According to sX-LDA, GeSi3 (space group No. 115) (under biaxial strain of +0.75% in the (001) plane) has a calculated direct band gap of 0.792 eV.

According to r2SCANh, Hg2Zn3S2Te3 (space group No. 160) has a calculated direct band gap of 0.210 eV.

At the HSE06 level, the tin cadmium selenide SnCd4Se5 (space group No. 82) (under biaxial strain of +2% in the (001) plane) shows a calculated direct band gap of 2.100 eV.

According to WC, the yttrium zirconium oxide Y2ZrO5 (space group No. 36) (using the Bi2ZrO5 cell parameters) has a calculated direct band gap of 3.364 eV.

At the r²SCAN level, the hafnium tin platinum sulfide HfSn2PtS8 (space group No. 12) shows a calculated direct band gap of 1.097 eV.

At the HSE06 level, Al5As2Sb3 (space group No. 160) shows a calculated direct band gap of 1.308 eV and a hole effective mass m_h* harmonically averaged over directions of 0.254 m_0.

At the GW (G₀W₀@HSE06) level, NaBaSeF (space group No. 129) shows a calculated direct band gap of 4.952 eV.

According to GLLB-SC, Sr3NF3 (space group No. 221) has a calculated direct band gap of 3.727 eV.

According to sX-LDA, Al3PAs2 (space group No. 186) (-2% [1-100] uniaxial strain) has a calculated direct band gap of 2.215 eV.

At the r²SCAN level, BaMgPH (space group No. 186) (under biaxial strain of -2% in the (0001) plane) shows a calculated direct band gap of 1.849 eV.

In the lab, AlN (F-43m) shows a smallest direct gap of 5.93 eV (film, spectroscopic ellipsometry). At the TASK level, cubic AlN (space group No. 216) (under biaxial strain of +3% in the (001) plane) shows a calculated direct band gap of 5.378 eV.

According to GW (G₀W₀@r2SCAN), the scandium indium aluminum nitride ScInAl2N4 (space group No. 12) (under biaxial strain of -0.8% in the (100) plane) has a calculated direct band gap of 3.422 eV.

At the optB88-vdW level, the niobium ruthenium arsenide NbRuAs (space group No. 216) (using the NbRuSb cell parameters) shows a calculated direct band gap of 1.096 eV.

At the HSE06 level, AlB2P2Sb (space group No. 156) (using the GaB2P2Sb cell parameters) shows a calculated direct band gap of 1.345 eV.

At the evGW@r2SCAN level, Zn4SSe3 (space group No. 156) shows a calculated direct band gap of 3.090 eV.

According to r2SCAN+rVV10, Mo2S2SeTe (space group No. 8) (under biaxial strain of +1% in the (100) plane) has a calculated direct band gap of 1.248 eV.